DFT results

Within CHGNet 0.3.0 (machine-learned potential), cubic MgO3V (Pm-3m) (remark: without LO-TO splitting) is found to have a highest-frequency Γ mode without LO–TO splitting of 600 cm^-1. cubic BrRb (Pm-3m) (+1% biaxial strain in the (001) plane) was studied in LDA (remark: without LO-TO splitting), where its highest-frequency Γ mode without LO–TO splitting equals 85 cm^-1. When BrRb (Fm-3m) is measured, the highest zone-centre phonon is 88 cm⁻¹ (film, far-infrared transmission). Within r²SCAN, rutile TiO2 (P42/mnm) (-1.5% biaxial strain in the (100) plane) (remark: without LO-TO splitting) is found to have a highest-frequency Γ mode without LO–TO splitting of 821 cm^-1. In the lab, unstrained TiO2 (P42/mnm) shows a highest zone-centre phonon of 828 cm⁻¹ (300 K, polarised Raman). trigonal GaIn3S2Se2 (P3m1) (-3% biaxial strain in the (0001) plane, other dimensions held) was studied in PBE+D3(BJ) (remark: without LO-TO splitting), where its highest-frequency Γ mode without LO–TO splitting equals 305 cm^-1. beta-In2Se3 was studied in LDA (remark: without LO-TO splitting), where its highest-frequency Γ mode without LO–TO splitting equals 197 cm^-1. In the lab, In2Se3 (3-layer polytype, R3m) shows a highest zone-centre phonon of 250 cm⁻¹ (295 K, micro-Raman). tetragonal InO6SbSr2 (P4/mmm) was studied in PBE+D3(BJ) (remark: without LO-TO splitting), where its highest-frequency Γ mode without LO–TO splitting equals 712 cm^-1. A sheet of Sb2SeTe2 (+1% biaxial strain in its plane) was studied in GGA-PBE (remark: without LO-TO splitting), where its highest-frequency Γ mode without LO–TO splitting equals 176 cm^-1. Al2NP (R3m) (-1.5% uniaxial strain along [0001]) was studied in PET-OMat-S+D3(BJ) (machine-learned potential) (remark: without LO-TO splitting), where its highest-frequency Γ mode without LO–TO splitting equals 662 cm^-1. B2 CdY (Pm-3m) was studied in optB88-vdW (remark: without LO-TO splitting), where its highest-frequency Γ mode without LO–TO splitting equals 119 cm^-1. Within GFN1-xTB (tight binding), trigonal Al3AsGa3P5 (P3m1) (remark: without LO-TO splitting) is found to have a highest-frequency Γ mode without LO–TO splitting of 415 cm^-1. Within r²SCAN, Sc2YN3 (P-3m1) (remark: without LO-TO splitting) is found to have a highest-frequency Γ mode without LO–TO splitting of 634 cm^-1. orthorhombic N4NbZr3 (Cmmm) was studied in PET-MAD-S 1.6 (machine-learned potential) (remark: without LO-TO splitting), where its highest-frequency Γ mode without LO–TO splitting equals 504 cm^-1. Within r²SCAN, tetragonal AlN3Sc2 (I4/mmm) (+3% uniaxial strain along [110]) (remark: without LO-TO splitting) is found to have a highest-frequency Γ mode without LO–TO splitting of 746 cm^-1. SrNbSbS6 (P312) was studied in MACE-MPA-0 (machine-learned potential) (remark: without LO-TO splitting), where its highest-frequency Γ mode without LO–TO splitting equals 322 cm^-1. Within GGA-PBEsol, β-cristobalite O2Si (Fd-3m) (remark: without LO-TO splitting) is found to have a highest-frequency Γ mode without LO–TO splitting of 1184 cm^-1. In experiments on O2Si (P42/mnm), the highest zone-centre phonon is 966.2 cm⁻¹ (Raman). tetragonal NiRuSi2 (P4/mmm) (at 1.5 GPa) was studied in GGA-PBEsol (remark: without LO-TO splitting), where its highest-frequency Γ mode without LO–TO splitting equals 455 cm^-1. ScInN2 (R-3m) (-1.2% biaxial strain in the (0001) plane) was studied in LDA (remark: without LO-TO splitting), where its highest-frequency Γ mode without LO–TO splitting equals 608 cm^-1. Within PBE+D3(BJ), CdI2-type HfS2 (+2.25% shear strain between [1-100] and [0001]) (remark: without LO-TO splitting) is found to have a highest-frequency Γ mode without LO–TO splitting of 333 cm^-1. As measured, unstrained HfS2 (1T, P-3m1) has a highest zone-centre phonon of 337.4 cm⁻¹ (single crystal, 300 K, Raman scattering). tetragonal IrO6SnSr2 (P4/mmm) was studied in SevenNet-0 (machine-learned potential) (remark: without LO-TO splitting), where its highest-frequency Γ mode without LO–TO splitting equals 710 cm^-1. Within SevenNet-l3i5 (machine-learned potential), Ti2CuNiAl8 (P4/mmm) (remark: without LO-TO splitting) is found to have a highest-frequency Γ mode without LO–TO splitting of 423 cm^-1. Within EAM (force field), tetragonal Co3Fe2Ni3 (P4mm) (remark: without LO-TO splitting) is found to have a highest-frequency Γ mode without LO–TO splitting of 310 cm^-1. Within PET-OMat-S (machine-learned potential), trigonal C5Si5SnZr (P3) (remark: without LO-TO splitting) is found to have a highest-frequency Γ mode without LO–TO splitting of 722 cm^-1. Within GGA-PBE, monoclinic ordered PbGe0.5Si0.5 (C2/m) (remark: without LO-TO splitting) is found to have a highest-frequency Γ mode without LO–TO splitting of 482 cm^-1. Within GGA-PBEsol, WS3 (Pm-3m) (remark: without LO-TO splitting) is found to have a highest-frequency Γ mode without LO–TO splitting of 379 cm^-1.